2H-SnS2 (space group P-3m1), -4.5% biaxial strain in the (0001) plane, other dimensions held / HSE06+D3(BJ) / theoretical direct band gap 2.828 eV [experimental value: unstrained SnS2 (CdI2 type, P-3m1): smallest direct gap 2.88 eV (single crystal, forbidden direct transitions, optical absorption)]
Ge₂Te₂SSe (space group #8) / HSE06+D3(BJ) (remark: doubtful) / theoretical band gap 0.9 eV
CoSi₂ (space group #140), at p = 3 GPa / optB88-vdW / density of states within about 0.2 eV of the Fermi energy 0.345 states/eV per atom
ZnHgTi2O6 (space group R3) / SCAN+rVV10 / cell volume per atom 11 Å³ per atom
Mo₃S₃Se₂Te (space group #8) / r2SCAN (remark: doubtful: it includes the strain energy of another functional's geometry) / formation enthalpy -0.8 eV per atom
Hg₂SSe (space group #115) / r2SCAN / formation enthalpy -0.2 eV per atom
ilmenite-type ZnGeO₃ (space group #148), ε_biax = +3% in the (112̄0) plane, all other strains zero / PBEsol / E_strained − E_unstrained 20.37 meV/atom / avg. in-plane stress (+ = tension) 9.971 GPa
La3TlIn (space group Imm2) / HSE06 / theoretical band gap 0.0 eV
Sc₂As (space group #129) / r2SCAN / unit-cell parameter a 3.987 Å / c lattice constant 7.474 Å / D_calc 4.607 g cm⁻³ / ⟨d_NN⟩ 2.777 Å
MgZr₃ (space group #194) / r2SCAN+SOC / cell volume per atom 23 Å³ per atom
HfCuZn₂ (space group #216) / PET-OMat-S (machine-learned potential) (remark: without LO-TO splitting) / highest optical phonon frequency at Γ 188 cm^-1
TaMoS3Te (space group P3m1), -2% biaxial strain in the (0001) plane / OFR2 / density of states within about 0.2 eV of the Fermi energy 0.472 states/eV per atom / spin polarization near the Fermi level -51.73 % / largest local spin magnetic moment μ_spin 0.385 μB
BaSrPb₂Br₈ (space group #2) / rVV10 / formation enthalpy -1.8 eV per atom
CuCNS (space group #186), ε_biax = +1% in the (101̄0) plane, all other strains zero / r2SCAN / ⟨d_NN⟩ 1.473 Å / shortest Cu nearest-neighbour distance 1.894 Å / maximum distance from Cu to its first-shell neighbors 1.894 Å
Ti₂Ru₃IrAl₂ (space group #119) / LDA / density of states within about 0.2 eV of the Fermi energy 0.519 states/eV per atom
NaO2Cl (space group C2/c), +1% uniaxial strain along [001] / r2SCAN / unit-cell parameter a 6.501 Å / length of lattice vector b 6.383 Å / c lattice constant 6.495 Å / D_calc 2.538 g cm⁻³ / ⟨d_NN⟩ 1.779 Å / shortest Na nearest-neighbour distance 2.394 Å [experimental value: NaO2Cl (C2/c): b = 6.442 Å (diffraction, on the paper's own axes); unstrained NaO2Cl (C2/c): density 2.5 g/cm³]
BaHgSe₂ (space group #38) / r2SCAN+D3(BJ)+SOC / CBM effective mass 0.42 m_0
Cu₂C₄N₂H₄IBr (space group #1) / rVV10 (remark: doubtful: two programs disagree under rVV10) / CBM effective mass 2.10 m_0
Zr3PtS4Se2Te2 (space group P1) / r2SCAN+D3(BJ) / hole conductivity effective mass (directional harmonic mean) 0.417 m_0 / Hill shear modulus 15.89 GPa / Young's modulus (Voigt–Reuss–Hill average) 40.51 GPa / Hill-averaged Poisson ratio 0.275
FeB-type TiSi, (001) biaxial strain, ε = -0.5% / MGGAC / density of states within about 0.2 eV of the Fermi energy 0.260 states/eV per atom
La₂PtSi₃ (space group #5) / HSEsol / theoretical band gap 0.0 eV
Co₂TaSi₂ (space group #139) / PBEsol / density of states within about 0.2 eV of the Fermi energy 0.468 states/eV per atom / Hill shear modulus 117.4 GPa / Young's modulus (Voigt–Reuss–Hill average) 301.6 GPa / C11 363.2 GPa / C12 171.7 GPa / C13 156.7 GPa
ThTlInF₆ (space group #174) / r2SCAN / D_calc 7.068 g cm⁻³ / ⟨d_NN⟩ 2.441 Å / unit-cell parameter a 6.854 Å / c lattice constant 3.842 Å / average distance between Tl and its 9 nearest neighbours 2.900 Å / average distance between In and its 9 nearest neighbours 2.918 Å
HgP₂ (space group #33) / r2SCAN / wavenumber of the lowest-lying optical phonon at the Brillouin zone centre (negative if imaginary) 41.54 cm^-1 / relative permittivity ε_r (electronic contribution, averaged over directions) 11.65 / long-wavelength refractive index n_∞ averaged over polarisation directions 3.414